First-principles data

1. Mg2Cu in P4/mmm: PBEsol average volume per atom 19.7 A^3/atom [measured: Mg2Cu (Fddd): volume = 18.22 Å³/atom (diffraction)]
2. NbAg₂ in P6/mmm, with the lattice vectors of NbCu₂: r²SCAN average nearest-neighbor distance ⟨d_NN⟩ 2.501 Å, Ag-site bond length averaged over the 11 nearest neighbours 2.656 Å